First-principles data

| Compound | Space group | Case | measured | Theory | Remark | Volume [Å³ per atom] |
|---|---|---|---|---|---|---|
| Pb2SeTe | R-3m | +2% biaxial strain in the (0001) plane | - | LDA | - | 30 |
| CsCl-type CoGa | - | under uniaxial strain of +0.8% in the [111] direction | unstrained CoGa (Pm-3m): volume 11.92 Å³/atom (diffraction) | PBEsol | - | 12 |
| trigonal Cd3S5SeZn3 | P3m1 | - | - | PBEsol | - | 22 |
| monoclinic LaSi4Ti3 | Pm | - | - | LDA | - | 17 |
| L12 YPt3 | Pm-3m | - | volume 16.93 Å³/atom (diffraction) | AM05 | - | 17 |
| monoclinic PdS2SnTe2 | P2/m | - | - | PBEsol | - | 23 |
| hexagonal BiNi2Sn | P-6m2 | - | - | MACE-MPA-0 (machine-learned potential) | - | 19 |
| tetragonal Co2Fe3Ni | P4/mmm | - | - | AM05 | - | 11 |
| hexagonal Se3TeW2 | P-6m2 | P3m1 site ordering, fraction of unlike pairs = 15% | - | PBE+D3(BJ) | - | 21 |
| antiperovskite Sc3InC | Pm-3m | - | - | PBEsol | - | 18 |
| tetragonal AgO | - | - | volume 13.31 Å³/atom (diffraction) | PBEsol | - | 13 |
| orthorhombic FeMnPdPt | Pmmm | - | - | PBE | not the ground state | 14 |
| tetragonal MoO8Sr2W | I-4 | - | - | PET-MAD-S 1.6 (machine-learned potential) | - | 15 |
| L10 NiCu | P4/mmm | - | - | PBE | - | 11 |
| monoclinic SSe6TeW4 | Cm | -0.75% isotropic strain within the (100) plane | - | r2SCAN+D3(BJ) | - | 21 |
| c-BP | - | - | volume 11.68 Å³/atom (diffraction) | r2SCAN | - | 12 |
| monoclinic Mo3S4Se4W | Cm | under uniaxial strain of +3% in the [001] direction | - | PBE+D3(BJ) | - | 19 |
| monoclinic HgS2Zn | Cm | +1.6% isotropic strain within the (001) plane | - | PET-MAD-S 1.6+D3(BJ) (machine-learned potential) | - | 22 |
| rhombohedral Ga2SeTe2 | R-3m | - | - | LDA | - | 24 |
| tetragonal C2In2Ti3Zr3 | P-4m2 | +0.75% isotropic strain within the (001) plane | - | PBE | - | 17 |
| 3C-GaP | - | - | volume 20.24 Å³/atom (diffraction) | PBE | - | 21 |
| trigonal In2LuO6Sc | P-3m1 | - | - | MACE-MPA-0 (machine-learned potential) | - | 14 |
| tetragonal S4SiSn | P-4m2 | - | - | r2SCAN+rVV10 | - | 23 |
| monoclinic S2Ta | C2/m | - | S2Ta (Fmm2): volume 35.06 Å³/atom (diffraction) | PBE+D3(BJ) | - | 19 |